First-principles data

Formula	Symmetry	System	Theory	Remark	Result	lab value
Mo5Er	P4/mmm	-	LDA	doubtful: the run may have ended in a false, metastable or unconverged electronic or spin state	electronic DOS in a window of about ±0.2 eV centered on the Fermi energy 3.519 states/eV per atom; largest atomic spin magnetic moment 0.000 μ_B	-
chalcopyrite silver indium selenide	-	-	r²SCAN+D3(BJ)	-	theoretical band gap Eg 0.4 eV	band gap 1.2 eV (polycrystal, 295 K, optical transmittance)
strontium hexafluorogermanate	Fm-3m	(111) in-plane biaxial strain of -1.2%	PBEsol	-	theoretical minimum direct energy gap 6.304 eV	-
In2CaS3O	Cm	-	r²SCAN	-	mean atomic volume 21 A^3/atom	-
AlGa3PAs3	Amm2	-	HISS	-	theoretical band gap Eg 2.2 eV	-
CaBa3	P4/mmm	-	PBEsol	-	electron-phonon resistivity at 300 K 85 micro-ohm cm	-
AlInSc4	P-6m2	-	r²SCAN	-	electronic DOS in a window of about ±0.2 eV centered on the Fermi energy 1.259 states/eV per atom	-
Sn2GeSi	R3m	-	PET-OMAD-S (machine-learned potential)	without LO-TO splitting	highest-frequency Γ mode without LO–TO splitting 331 cm⁻¹	-
AlAg8	I4/mmm	-	HSE06	-	lowest ω_opt(Γ) (< 0 if imaginary) 77.27 cm⁻¹	-
Ge3Sn2S5Se5	P3m1	-	r²SCAN+D3(BJ)	without LO-TO splitting	highest-frequency Γ mode without LO–TO splitting 370 cm⁻¹	-
Ca5TeSe4	Immm	-	MACE-MPA-0 (machine-learned potential)	-	lowest ω_opt(Γ) (< 0 if imaginary) 64.45 cm⁻¹	-
Al5TaTi2	Pmm2	-	HSE06	-	Debye temperature from elastic constants 531.3 K	-
Cd5Se2Te3	I-4m2	-	r²SCAN	-	mean atomic volume 33 A^3/atom	-
ZnIrBa2O6	Fm-3m	-	PBEsol	not the ground state	lowest ω_opt(Γ) (< 0 if imaginary) 101.6 cm⁻¹	-
PbCd3Se4	R3m	-	HSE06	-	ΔHf -0.7 eV per atom	-
Ti2MoAu	P4/mmm	-	PBEsol	-	lowest ω_opt(Γ) (< 0 if imaginary) 120.2 cm⁻¹	-
CdAu4Ni	P4/mmm	-	PBEsol	-	mean atomic volume 16 A^3/atom	-
TiV2SiC4	P3m1	in the Ta2TiSiC4 lattice	HSE06	without LO-TO splitting	highest-frequency Γ mode without LO–TO splitting 667 cm⁻¹	-
PdY3Ba	Pm-3m	-	PET-OMat-S (machine-learned potential)	-	compression modulus 41 GPa	-
InCo2Ti	Fm-3m	-	SevenNet-l3i5 (machine-learned potential)	without LO-TO splitting	highest-frequency Γ mode without LO–TO splitting 193 cm⁻¹	-
InAgCdCa	F-43m	-	HSE06	-	compression modulus 49 GPa	-
Cd3NCl2I	Pm	-	r²SCAN	-	average electron effective mass 0.21 m_e	-
Au3Pd2In	P-6m2	-	PET-OMat-S (machine-learned potential)	-	lowest ω_opt(Γ) (< 0 if imaginary) 34.78 cm⁻¹	-
WTi3Si3Ge	Pm	-	HISS	-	electronic DOS in a window of about ±0.2 eV centered on the Fermi energy 0.330 states/eV per atom	-